Volume: theory against experiment

### alpha-Cu3(AsO4)2 (P21/c)
| source | value | notes |
|---|---|---|
| PBE0 | 11.54 Å³/atom | calculated |
| r²SCAN+U | 11.21 Å³/atom | calculated |
| DFT (r2SCAN) | 11.41 Å³/atom | calculated |
| measured | 11.85 Å³/atom | diffraction |
| measured | 11.37 Å³/atom | diffraction |

### C26H16S2 (P21/c)
| source | value | notes |
|---|---|---|
| rVV10 | 10.09 Å³/atom | calculated |
| r²SCAN+D3(BJ) | 10.08 Å³/atom | calculated |
| SevenNet-0+D3(BJ) (machine-learned potential) | 9.912 Å³/atom | calculated |
| measured | 10.47 Å³/atom | 296 K, diffraction |

### (NH4)2Mg3(SO4)3(OH)2·2H2O (Cmc21)
| source | value | notes |
|---|---|---|
| r²SCAN+rVV10 | 8.6 Å³/atom | calculated |
| measured | 8.91 Å³/atom | 296 K, diffraction |

### Yb4Rh7As6 (Im-3m)
| source | value | notes |
|---|---|---|
| DFT (r2SCAN) | 16.96 Å³/atom | calculated |
| measured | 16.54 Å³/atom | diffraction |